Task: estimate the optB86b-vdW result for WSBr4 (I4).
Answer: volume 30.4 Å3/atom
As measured, WSBr4 (P21/c) has a volume of 29.21 Å³/atom (diffraction).

Task: estimate the r2SCAN+rVV10 result for tin ditelluride (I4/mcm, no. 140).
Answer: volume 31.4 Å3/atom

Q: What does r²SCAN give for YKI<sub>3</sub> (P6<sub>3</sub>22, no. 182)?
A: The volume is 45.7 Å3/atom.

Task: estimate the r²SCAN result for ZnMo<sub>2</sub>Ti<sub>3</sub> (P4/mmm, no. 123).
Answer: volume 15.7 Å3/atom

Task: estimate the rev-vdW-DF2 result for NaNbO2 (P63/mmc).
Answer: volume 11.0 Å3/atom
In experiments on NaNbO2 (P63/mmc), the volume is 11.01 Å³/atom (diffraction).

Task: estimate the vdW-DF-cx result for In<sub>2</sub>TlCl<sub>3</sub> (Cmcm, no. 63).
Answer: volume 28.5 Å3/atom

Task: estimate the HSE06+D3 result for antimony(III) oxide (Cmc2<sub>1</sub>, no. 36).
Answer: volume 16.6 Å3/atom
Experimentally, Sb2O3 (Fd-3m) has a volume of 17.17 Å³/atom (diffraction).

Q: What does r²SCAN give for Al<sub>2</sub>PtLi (Fm-3m, no. 225)?
A: The volume is 13.8 Å3/atom.
Measurements on Al2PtLi (Fm-3m) find a volume of 13.44 Å³/atom (diffraction).

Task: estimate the r²SCAN result for CoThP (P-6m2, no. 187).
Answer: volume 18.1 Å3/atom

Task: estimate the r2SCAN+rVV10 result for Pt<sub>2</sub>H (Cm, no. 8) (treated as non-magnetic).
Answer: volume 11.9 Å3/atom

Q: What does r²SCAN give for CsCl-type CdTb?
A: The volume is 26.1 Å3/atom.
Measurements on it find a volume of 26.03 Å³/atom (diffraction).

Q: What does optB86b-vdW give for NO<sub>2</sub>PF<sub>6</sub> (Cmmm, no. 65)?
A: The volume is 11.9 Å3/atom.

Task: estimate the r²SCAN result for InNa<sub>7</sub>S<sub>3</sub> (I4/mmm, no. 139).
Answer: volume 23.7 Å3/atom

Task: estimate the r²SCAN result for chalcopyrite copper indium sulfide (I-42d, no. 122).
Answer: volume 21.2 Å3/atom
When it is measured, the volume is 21.20 Å³/atom (diffraction).

Task: estimate the r2SCAN+D4 result for PtBiI (P4/nmm, no. 129).
Answer: volume 28.6 Å3/atom

Task: estimate the r²SCAN result for RhLaGe<sub>2</sub> (Cmcm, no. 63).
Answer: volume 20.7 Å3/atom

Q: What does r²SCAN give for WAsSe (Amm2, no. 38)?
A: The volume is 20.3 Å3/atom.

Q: What does HSE give for rocksalt strontium telluride?
A: The volume is 37.6 Å3/atom.

Task: estimate the r2SCAN+rVV10 result for lanarkite (monobasic lead sulfate).
Answer: volume 15.3 Å3/atom
As measured, it has a volume of 15.61 Å³/atom (diffraction).

Task: estimate the r2SCAN+rVV10 result for TlI<sub>5</sub> (P-1, no. 2).
Answer: volume 44.1 Å3/atom

Q: What does r2SCAN+rVV10 give for Cs3PdH4F (P4/mmm)?
A: The volume is 21.7 Å3/atom.

Q: What does r2SCAN+rVV10 give for RbSCN (Ima2)?
A: The volume is 23.3 Å3/atom.

Q: What does r2SCAN+rVV10 give for Sn<sub>3</sub>S<sub>2</sub>Br<sub>2</sub> (C2/m, no. 12)?
A: The volume is 28.3 Å3/atom.

Q: What does HSE give for SrCaO<sub>4</sub> (I4<sub>1</sub>/amd, no. 141)?
A: The volume is 13.1 Å3/atom.

Q: What does r²SCAN give for LaB2C6 (Cmmm)?
A: The volume is 12.2 Å3/atom.

Task: estimate the r2SCAN+rVV10 result for CaK<sub>2</sub>H<sub>2</sub>F<sub>2</sub> (I4/mmm, no. 139).
Answer: volume 18.9 Å3/atom

Q: What does r²SCAN give for ZnMo<sub>2</sub>Ti<sub>4</sub>Ge (P4/mmm, no. 123)?
A: The volume is 15.4 Å3/atom.

Q: What does r²SCAN give for B2 zirconium cobalt (Pm-3m, no. 221)?
A: The volume is 16.5 Å3/atom.
In the lab, ZrCo (Pm-3m) shows a volume of 16.09 Å³/atom (diffraction).

Task: estimate the r²SCAN result for orthorhombic HfTc7Ga (Fmm2) (NM calculation).
Answer: volume 14.8 Å3/atom

Task: estimate the optB86b-vdW result for thallium tellurite (C2, no. 5).
Answer: volume 21.8 Å3/atom
In experiments on Tl2TeO3 (Pban), the volume is 20.07 Å³/atom (diffraction).

Task: estimate the r²SCAN result for lithium yttrium molybdate (P-1, no. 2).
Answer: volume 13.0 Å3/atom
Experimentally, it has a volume of 13.00 Å³/atom (diffraction).

Q: What does r²SCAN give for Os<sub>2</sub>Pa (I-42d, no. 122)?
A: The volume is 17.8 Å3/atom.